Task: estimate the r2SCAN result for Na2LaYS4 (P2/m).
Answer: cell volume per atom 24.0 Å³/atom

Task: estimate the PET-OMat-S (machine-learned potential) result for AlSiP (Cm).
Answer: cell volume per atom 20.8 Å³/atom

Task: estimate the PBEsol result for VIr8Ni2 (C2/m).
Answer: cell volume per atom 13.3 Å³/atom

Q: What does r2SCAN give for YNiGeSi (Cmcm)?
A: The cell volume per atom is 16.8 Å³/atom.

Measurements on CdO (Fm-3m) find a volume of 12.94 Å³/atom (diffraction).
Task: estimate the MACE-MPA-0+D3(BJ) (machine-learned potential) result for cadmium monoxide (CdO) (Pm-3n).
Answer: cell volume per atom 20.6 Å³/atom

Q: What does PBEsol give for Cs2IrBr5 (P4/mmm)?
A: The cell volume per atom is 36.0 Å³/atom.

Experimentally, Mn (I-43m) has a volume of 12.21 Å³/atom (298 K, diffraction).
Q: What does PBEsol give for elemental manganese (Mn) (P6/mmm)?
A: The cell volume per atom is 10.4 Å³/atom.

Task: estimate the r2SCAN result for LaAlGeO5 (C2/c).
Answer: cell volume per atom 12.0 Å³/atom

Q: What does PBEsol give for Hf2Ni2Au (P4/mbm)?
A: The cell volume per atom is 15.5 Å³/atom.

Q: What does r²SCAN+D3(BJ) give for ZrTa2MoS8 (Pmm2)?
A: The cell volume per atom is 19.9 Å³/atom.

Q: What does r2SCAN give for CdHg2Se3 (Cc)?
A: The cell volume per atom is 29.4 Å³/atom.

Q: What does PBEsol give for Sc4TiMnNi6 (P-3m1)?
A: The cell volume per atom is 14.0 Å³/atom.

Task: estimate the SevenNet-0 (machine-learned potential) result for CoCuAu4Sn8 (P-1).
Answer: cell volume per atom 22.8 Å³/atom

Q: What does PET-OMat-S (machine-learned potential) give for Ta8Zn (I4/mmm)?
A: The cell volume per atom is 17.9 Å³/atom.

Q: What does SevenNet-0 (machine-learned potential) give for Ca2Ti2SnO8 (C2/m)?
A: The cell volume per atom is 13.2 Å³/atom.

Experiment gives TiSnSb (Fddd) a volume of 21.56 Å³/atom (diffraction).
Q: What does PET-OMAD-S (machine-learned potential) give for TiSnSb (Fddd)?
A: The cell volume per atom is 21.1 Å³/atom.